First-principles data

Compound & Space group & Case & Theory & Remark & Result & measured \\
\hline
CaMg14Zr & P4/mmm & neutral Mg vacancy (site 1 of 5), 32-atom cell, from the pure elements & r2SCAN+rVV10 & doubtful: it includes the strain energy of another functional's geometry & formation energy 1.22 eV & - \\
Fe$_{3}$Al$_{2}$Si$_{3}$ & P-1, no. 2 & Nb incorporated on the Al sublattice (15-fold site), sublattice concentration 1/8 & HLE17 & doubtful & net μ$_{spin}$ per cell 2 μB; largest single-site spin moment (m$_{max}$) 1.354 μB & - \\
ScHfZr$_{2}$Ti$_{4}$ & Amm2, no. 38 & - & TM & doubtful: it includes the strain energy of another functional's geometry & mixing enthalpy with respect to Amm2 ScHfZr$_{6}$ and Amm2 ScHfTi$_{6}$ 13.87 meV atom⁻¹ & - \\
Hf$_{2}$SnS$_{6}$ & P-31m, no. 162 & two-dimensional crystal, 1-layer slab & r2SCAN+D3(BJ) & - & hole effective mass (harmonic mean over directions) 0.334 m0 & - \\
TiFe2Al & Fm-3m & (110) surface, 4.1 Å film & r2SCAN & doubtful & surface energy 2.00 J m-2 & - \\
MgYAl & P31m, no. 157 & - & HSE06 & - & density of states within about 0.4 eV of the Fermi energy 0.241 states/eV per atom & - \\
Hf$_{3}$Zn$_{2}$(110) surface & P4/mmm, no. 123 & film thickness 9.1 Å & vdW-DF2 & - & vacuum work function 4.47 eV & - \\
In4Al2N3P3 & Cm & S substituting for P (next to 2 Al and 2 In), 1 in 9 & r2SCAN+SOC & doubtful: it includes the strain energy of another functional's geometry & energy of substitution -1.38 eV & - \\
orthorhombic CsPbCl3 & Pnma & neutral Cl vacancy (site 1 of 2), 40-atom cell, from the pure elements & HSE06 & doubtful: it includes the strain energy of another functional's geometry & formation energy 3.43 eV & - \\
PdAu$_{9}$Ag$_{2}$ & P4/mmm, no. 123 & - & HSEsol & - & density of states within about 0.4 eV of the Fermi energy 0.243 states/eV per atom & - \\
TiIrAu & C2/m, no. 12 & Ni incorporated on the Ir sublattice, sublattice concentration 1/12 & PBEsol & - & energy of substitution 0.37 eV & - \\
TaRu3Ge2 & P4/mmm & (110) surface, 8.5 Å film & r2SCAN & - & vacuum work function 4.57 eV & - \\
HgGeSe & P3m1 & (11-20) surface, 5.9 Å film & HSE06 & - & calculated band gap 0.86 eV & - \\
ZnO & R3m & (11-20) surface, 9.7 Å film & r2SCAN & doubtful: the cell isn't fully relaxed & electron affinity (EA) 4.53 eV & ZnO (P63mc): electron affinity = 4.38 eV ((11-20) face) \\
Nb2MoSe2Te4 & P3m1 & P substituting for Se (site 2 of 2), 25% P & optB88-vdW & - & density of states within about 0.4 eV of the Fermi energy 0.611 states/eV per atom & - \\
InScO$_{3}$(11-20) surface & R3m, no. 160 & film thickness 6.8 Å & r2SCAN & - & electron affinity (EA) 3.44 eV & - \\